crystal	symmetry	system	theory	remark	result	experiment
Ge2Sn4S4TeSe	Cm	-	r²SCAN	-	average volume per atom 27 Å³ per atom	-
CsGdS2	P63/mmc	Bi substituting for S, 1 in 16	DD-r2SCANH	-	calculated HOMO-LUMO gap 0.000 eV; largest single-site spin moment (m_max) 6.819 μ_B	-
trigonal Pt1 S4 Ti1	P-3m1, #164	rhodium substitutional on platinum, 1-in-6 replacement	optB88-vdW	doubtful: it includes the strain energy of another functional's geometry	substitution energy 0.0 eV	-
trigonal Ta3 Ti1 V8	P3m1, #156	neutral vanadium-on-tantalum antisite defect (next to 3 Ta, 1 Ti and 12 V), 36 atoms per supercell, pure elements as reference	HSE06	doubtful: it includes the strain energy of another functional's geometry	ΔEf 0.9 eV	-
Na2TlPS4	I-42m	(100) surface, 14.1 Å film	r2SCAN+rVV10	-	IP 5.9 eV	-
Zr6CN	P-31c	-	r²SCAN	-	D(E) averaged from about 0.4 eV below to about 0.4 eV above EF 0.815 states/eV per atom	-
tetragonal Au1 In8 La2	P4/mmm, #123	-	r2SCAN+SOC	-	D(E) averaged from about 0.4 eV below to about 0.4 eV above EF 0.416 states/eV per atom	-
hexagonal Hf1 N6 Nb3 Ta2	P-6m2, #187	sulfur substitutional on nitrogen (next to 6 Nb), 1-in-24 replacement	GGA-PBEsol	-	D(E) averaged from about 0.4 eV below to about 0.4 eV above EF 0.243 states/eV per atom	-
CdTe	Pbca	(001) surface, 8.0 Å film	HSE06	-	E_vac − E_CBM 3.5 eV	CdTe (F-43m): electron affinity = 4.28 eV
monoclinic Al2 Ga1 Mg2(001) surface	P2/m, #10	slab thickness = 13.8 Å	HSE06	doubtful: it includes the strain energy of another functional's geometry	surface energy 0.9 J/m^2	-
tetragonal Al1 Ta5 W4(110) surface	P4/mmm, #123	slab thickness = 9.2 Å	r²SCAN	doubtful	D(E) averaged from about 0.2 eV below to about 0.2 eV above EF 0.683 states/eV per atom	-
rock-salt InN	Fm-3m	Pd substituting for In, 1 in 16	GGA-PBEsol	-	D(E) averaged from about 0.4 eV below to about 0.4 eV above EF 0.171 states/eV per atom	-
monoclinic Ta1 W5(100) surface	C2/m, #12	slab thickness = 19.0 Å	HSE06	doubtful: it includes the strain energy of another functional's geometry	surface energy 4.5 J/m^2	-
HfSe3	P21/m	Rh substituting for Se (site 1 of 3), 1 in 24	r2SCAN+D3(BJ)	-	lattice parameter a 5.410 Å; b 3.726 Å; cell length c 9.431 Å; mean nearest-neighbor distance dNN of the dopant site 2.451 Å; relative change in volume per atom -0.016 %	-
cubic Al1 Bi1 O6 Pb2	Fm-3m, #225	-	r²SCAN	-	ΔHf -1.6 eV/atom	-
Cd3Hg3SeTe5	Pmm2	neutral Hg vacancy (site 3 of 3), 24-atom cell	GGA-PBEsol	-	calculated HOMO-LUMO gap 0.000 eV	-
trigonal Al3 Co1 Cu2(11-20) surface	P3m1, #156	slab thickness = 8.2 Å	r²SCAN	-	electron work function 4.2 eV	-
hexagonal Ta1 Ti2(10-11) surface	P6/mmm, #191	slab thickness = 11.3 Å	r2SCAN+SOC	doubtful: a label or description may not fit the structure that was computed	electron work function 4.5 eV	-
chalcopyrite AgAlS2	I-42d	-	WC	-	calculated band gap 1.8 eV	band gap = 3.13 eV (chalcopyrite)
rhombohedral Bi3 S4	R-3m, #166	iodine substitutional on sulfur (3-fold site), 1-in-16 replacement	r2SCAN+D3(BJ)	-	lattice parameter a 4.245 Å; cell length c 36.44 Å; mean distance between the dopant and its 3 nearest neighbours 3.183 Å; relative change in volume per atom 3.503 %	-
tetragonal Ag2 Au2 Bi1 Sn1	I4mm, #107	-	GGA-PBEsol	-	lowest optical-branch frequency at the BZ center (negative for an imaginary mode) 45.38 cm^-1	-
monoclinic Al6 Au2 Pd1	C2/m, #12	neutral aluminum monovacancy (next to 6 Al, 2 Au and 2 Pd), 45 atoms per supercell, pure elements as reference	GAM	doubtful: it includes the strain energy of another functional's geometry	ΔEf 0.9 eV	-
orthorhombic Cd1 Cu2 S4 Si1	Pmn2_1, #31	tungsten substitutional on cadmium, 1-in-4 replacement	r²SCAN	-	net spin magnetic moment per cell 2 μ_B; largest single-site spin moment (m_max) 0.982 μ_B	-
tetragonal Al4 Co1 Fe2	I4/mmm, #139	-	N12	doubtful: the average over energy may be far from the value at the Fermi level itself, and can even change the other way	D(E) averaged from about 0.4 eV below to about 0.4 eV above EF 0.731 states/eV per atom	-